{"compound": "cubic strontium titanium trioxide", "space_group": "Pm-3m, No. 221", "system": "-3% [111] uniaxial strain", "method": "DFT (LDA)", "lattice constant a [Å]": 3.844, "ρ [g/cm3]": 5.369, "average nearest-neighbor distance [Å]": 2.074, "shortest O–neighbor distance in the first coordination shell [Å]": 1.922, "longest O–neighbour distance in the first coordination sphere [Å]": 1.922, "mean lateral strain ε_lat [%]": 0.793, "observed": "unstrained SrTiO3 (Pm-3m): a = 3.905 Å; unstrained SrTiO3 (perovskite, Pm-3m): density = 5.12 g/cm³ (from unit-cell volume)"}
{"compound": "indium mononitride (InN)", "method": "DFT-PBEsol", "lattice constant a [Å]": 3.531, "cell length c [Å]": 5.703, "ρ [g/cm3]": 6.947, "average nearest-neighbor distance [Å]": 2.152, "shortest N–neighbor distance in the first coordination shell [Å]": 2.152, "longest N–neighbour distance in the first coordination sphere [Å]": 2.161, "observed": "a = 3.533, c = 5.693 Å (300 K), density = 6810 kg/m³ (wurtzite, 300 K)"}
{"compound": "monoclinic cobalt monoaluminide (CoAl)", "space_group": "Cm, No. 8", "system": "(010) in-plane biaxial strain of -1%", "method": "DFT-PBEsol", "lattice constant a [Å]": 8.780, "cell length b [Å]": 2.731, "cell length c [Å]": 6.137, "ρ [g/cm3]": 6.115, "average nearest-neighbor distance [Å]": 2.414, "shortest Co–neighbor distance in the first coordination shell [Å]": 2.392, "observed": "unstrained CoAl (Pm-3m): density = 6.04 g/cm³ (given as specific gravity)"}
{"compound": "tetragonal Zn4RbAs3", "space_group": "P4/mmm, No. 123", "system": "(001) in-plane biaxial strain of -1.5%", "method": "DFT-PBE", "lattice constant a [Å]": 4.153, "cell length c [Å]": 10.62, "ρ [g/cm3]": 5.186, "average nearest-neighbor distance [Å]": 2.677, "shortest Zn–neighbor distance in the first coordination shell [Å]": 2.511, "longest Zn–neighbour distance in the first coordination sphere [Å]": 2.666, "observed": "unstrained Zn4RbAs3 (P4/mmm): a = 4.171, c = 10.355 Å (200 K, diffraction)"}
{"compound": "rhombohedral AlGa2ScO6", "space_group": "R3, No. 146", "method": "DFT-PBEsol", "lattice constant a [Å]": 5.042, "cell length c [Å]": 13.41, "ρ [g/cm3]": 5.187, "average nearest-neighbor distance [Å]": 1.924}
{"compound": "In2GaP3", "space_group": "Imm2", "method": "DFT-PBEsol", "lattice constant a [Å]": 4.043, "cell length b [Å]": 12.15, "cell length c [Å]": 5.744, "ρ [g/cm3]": 4.618, "average nearest-neighbor distance [Å]": 2.420, "shortest P–neighbor distance in the first coordination shell [Å]": 2.355}
{"compound": "MnFe2Ni9", "space_group": "P-3m1", "system": "-3% biaxial strain in the (0001) plane", "method": "DFT-PBEsol", "lattice constant a [Å]": 4.794, "cell length c [Å]": 6.162, "ρ [g/cm3]": 9.410, "average nearest-neighbor distance [Å]": 2.393, "shortest Ni–neighbor distance in the first coordination shell [Å]": 2.388, "longest Ni–neighbour distance in the first coordination sphere [Å]": 2.488}
{"compound": "Ca3Al2N4", "space_group": "C2/c", "system": "+2% uniaxial strain along [001]", "method": "DFT-PBE", "lattice constant a [Å]": 10.54, "cell length b [Å]": 8.275, "cell length c [Å]": 5.654, "ρ [g/cm3]": 3.103, "average nearest-neighbor distance [Å]": 2.102, "shortest Al–neighbor distance in the first coordination shell [Å]": 1.919, "observed": "unstrained Ca3Al2N4 (monoclinic, first polymorph): density = 3.097 g/cm³ (single crystal, calculated from X-ray cell)"}